Simulation summary

Cs4CdPb3Br12 (space group Im-3m); LAK; E_f -1.7 eV per atom
Ta2MoN3 (space group P-6, #174); PW91; DOS near E_F (about ±0.2 eV) 0.441 states/eV per atom
ordered W0.75Mo0.25S2 (space group Imm2, #44), uniaxial strain ε = -2% along [100]; PBE+D3(BJ); cell parameter a 3.090 Å; length of lattice vector b 24.29 Å; length of lattice vector c 5.483 Å; calculated density 7.297 g cm⁻³; mean NN distance 2.395 Å; minimum first-shell distance around W 2.395 Å
Ga2AlAs3 (space group Imm2, #44); DFT (PBEsol); electron band mass 0.06 m₀
In6Se7 (space group P21/m, #11), uniaxial strain ε = -1% along [100]; r2SCAN meta-GGA; mean atomic volume 26 Å^3/atom [experiment: unstrained In6Se7 (P21): volume = 25.55 Å³/atom (diffraction)]
NbReMo2Se8 (space group Imm2); optB88-vdW; arithmetic mean of the Voigt and Reuss shear moduli 28.71 GPa; aggregate Young's modulus Y (VRH) 71.49 GPa; Poisson's ratio (Hill) 0.245
TiPt2IrSi4 (space group Pm); DFT (PBEsol) (remark: doubtful); DOS near E_F (about ±0.2 eV) 0.356 states/eV per atom
Lu2CuGa8 (space group P4/mmm, #123); r²SCAN+SOC; DOS near E_F (about ±0.4 eV) 0.340 states/eV per atom
NbSnS4 (space group P-3m1); optB88-vdW; DOS near E_F (about ±0.2 eV) 0.414 states/eV per atom
LaBiFe2O6 (space group R32, #155), magnetic moments reversed on every other (0001) plane; LAK; net spin moment 0.0 Bohr magnetons per atom
Ti2W2AlC3 (space group P3m1, #156); PET-OMat-S (machine-learned potential); E_f -0.4 eV per atom
fluorite-type CoSi2; GFN1-xTB (tight binding) (remark: without LO-TO splitting); maximum zone-center phonon frequency (no LO-TO splitting) 336 cm^-1
Sc2InAlN4 (space group P4/mmm, #123); HSE06 hybrid DFT; calculated bandgap energy 2.0 eV
tetragonal rutile VO2, [001]–[110] shear strain: +2.25%; DFT-LDA; net spin moment 0.3 Bohr magnetons per atom
ordered W0.5Mo0.5Te2 (space group P-6m2, #187); optB88-vdW; E_f -0.1 eV per atom
CdSn2Se2Te (space group C2/c), C2 order with 56% unlike pairs; rev-vdW-DF2; mean atomic volume 29 Å^3/atom
Ta3N5 (space group Cmcm), -2% biaxial strain in the (001) plane; DFT (PBEsol); mean atomic volume 12 Å^3/atom [experiment: unstrained Ta3N5 (Cmcm): volume = 12.82 Å³/atom (diffraction)]
V2O5 (space group I4/mmm), at 10 GPa; DFT (PBE); mean atomic volume 15 Å^3/atom [experiment: V2O5 (Pmmn) at ambient pressure: volume = 12.80 Å³/atom (292 K, diffraction)]
Ba2CoMoO6 (space group Fm-3m); DFT (PBEsol); DOS near E_F (about ±0.2 eV) 0.432 states/eV per atom; spin polarization near E_F -99.47 %; maximum site-projected spin moment 2.587 μ_B [experiment: ordered moment = 2 μB (for Co, 4 K, neutron diffraction)]
CrPSe4, freestanding sheet; DFT (PBE); maximum site-projected spin moment 2.668 μ_B
Cd3ZnTe2Se2 (space group Pm, #6), biaxially strained by -2.25% in the (001) plane, cell otherwise fixed; PET-OMat-S (machine-learned potential); E_strained − E_unstrained 9.727 meV/atom; average in-plane normal stress (+ tensile, − compressive) -2.328 GPa
Ca2ZrNbO6 (space group I4/m, #87); DFT (PBE); calculated density 4.599 g cm⁻³; mean NN distance 2.127 Å; cell parameter a 5.632 Å; length of lattice vector c 8.201 Å; mean distance between the niobium site and the 6 closest atoms 2.027 Å
RuCoNi (space group I4mm, #107); DFT (PBE); DOS near E_F (about ±0.2 eV) 1.421 states/eV per atom; average v_F 2.992 10⁵ m/s; spin polarization near E_F -4.00 %; maximum site-projected spin moment 0.909 μ_B
ordered ZnS0.5Te0.5 (space group P3m1, #156), external pressure of 0.5 GPa; HSE06@PBE; calculated bandgap energy 1.0 eV [experiment: ZnS0.5Te0.5 (alloy) at ambient pressure: band gap = 2.36 eV]
SnBi (space group I-4m2); DFT (PBE); DOS near E_F (about ±0.2 eV) 0.561 states/eV per atom; average v_F 10.29 10⁵ m/s
SnPt3Se8 (space group C2/m, #12), biaxially strained by +2% in the (100) plane, cell otherwise fixed; PBE+D3(BJ); calculated bandgap energy 0.0 eV
WRu3O8 (space group Cmmm, #65); r2SCAN meta-GGA; DOS near E_F (about ±0.4 eV) 0.469 states/eV per atom
HfNbSi2O8 (space group P2, #3), uniaxial strain ε = -2.4% along [100]; DFT (PBEsol) (remark: doubtful: the average over energy may be far from the value at the Fermi level itself, and can even change the other way); DOS near E_F (about ±0.4 eV) 0.306 states/eV per atom
MgMn2S4 (space group Fd-3m, #227); DFT (PBE); DOS near E_F (about ±0.4 eV) 0.579 states/eV per atom; spin polarization near E_F -84.99 %; maximum site-projected spin moment 1.975 μ_B
InAlN2 (space group P3m1), -4.5% uniaxial strain along [0001]; DFT (PBEsol); cell parameter a 3.352 Å; length of lattice vector c 5.204 Å; calculated density 5.571 g cm⁻³; mean NN distance 1.938 Å; minimum first-shell distance around N 1.842 Å; d_max from N to its first coordination shell 2.143 Å
ordered Sc0.5In0.5N (space group Amm2, #38); rev-vdW-DF2; hole eff. mass (directional harmonic avg.) 0.664 m₀
PbSnSSe (space group R3m, #160); PET-OMAD-S (machine-learned potential); arithmetic mean of the Voigt and Reuss shear moduli 24.67 GPa; aggregate Young's modulus Y (VRH) 64.00 GPa; C11 85.18 GPa; C12 29.99 GPa; C13 43.86 GPa; C33 67.30 GPa